S1 Sb2 Te2 (space group No. 12)
functional: PBE0
calculated band-gap energy: 0.94 eV

Ca1 La2 O6 Ti1 (space group No. 12)
functional: GGA-PBEsol
calculated band-gap energy: 3.04 eV

Ca1 La1 Si2 (space group No. 63)
functional: HSE
calculated band-gap energy: 0.00 eV

Nb1 S2 Te2 Zr1 (space group No. 8)
functional: HSE06+D3(BJ)
calculated band-gap energy: 0.00 eV

ScHfTaO6 (space group P42nm), +3% uniaxial strain along [100]
functional: HSE
calculated band-gap energy: 4.97 eV

Zr5Mo (space group C2/m), +2.4% biaxial strain in the (001) plane
functional: HSE
calculated band-gap energy: 0.00 eV

Mo1 Se2 Ta1 Te2 (space group No. 156), +1.6% (0001) biaxial strain, out-of-plane dimension fixed
functional: BEEF-vdW
calculated band-gap energy: 0.00 eV

Zn2CdTe3 (space group Cmc21)
functional: HSE
calculated band-gap energy: 1.94 eV

Cd3 S1 Sn1 Te3 (space group No. 6), with the lattice vectors of SnGe3STe3
functional: HSE
calculated band-gap energy: 0.00 eV

AgGeP (space group R3m)
functional: HSE
calculated band-gap energy: 0.00 eV

Al4 Ni2 Ta1 Ti1 (space group No. 25), uniaxially strained by -1% along [001]
functional: HSE
calculated band-gap energy: 0.00 eV

As1 In1 O4 (space group No. 82), with the lattice vectors of InPO4
functional: DD-r2SCANH
calculated band-gap energy: 6.85 eV

Hg3 Mg1 S2 Se2 (space group No. 160), with the lattice vectors of MgCd3S2Se2
functional: CAM-B3LYP+SOC
calculated band-gap energy: 2.67 eV

Ca1 Ge1 Mg1 (space group No. 62), with the lattice vectors of CaMgSi
functional: HSE
calculated band-gap energy: 0.31 eV

Ir1 Pt10 Rh1 (space group No. 139), P = 1.5 GPa
functional: HSE
calculated band-gap energy: 0.00 eV

Al3 Bi2 Ga1 P2 (space group No. 160), -1.5% biaxial strain parallel to (0001)
functional: HSE
calculated band-gap energy: 0.00 eV

Al1 In5 P6 (space group No. 25)
functional: r2SCAN0
calculated band-gap energy: 2.56 eV

Ge3 O4 Sn1 (space group No. 1), +2.25% (001) biaxial strain, out-of-plane dimension fixed
functional: HSE
calculated band-gap energy: 2.35 eV

Pt1 V1 (space group No. 65)
functional: HSE
calculated band-gap energy: 0.00 eV

Ge1 O8 Si2 Sn1 (space group No. 10)
functional: PBE0
calculated band-gap energy: 5.33 eV

Pt4 Sb4 Sc3 Y1 (space group No. 215)
functional: GGA-PBEsol
calculated band-gap energy: 0.65 eV

In5Ga2P5As2 (space group R3m), +1.5% biaxial strain in the (0001) plane, other dimensions held
functional: HSE
calculated band-gap energy: 0.79 eV

Ca3 O7 Ti2 (space group No. 139)
functional: HSE
calculated band-gap energy: 3.41 eV
measured: Ca3 O7 Ti2 (Cmc21): band gap 3.94 eV (single crystal, 300 K, optical absorption)

Ca1 F4 Hg1 (space group No. 123), (1,1) superlattice
functional: HSE
calculated band-gap energy: 4.22 eV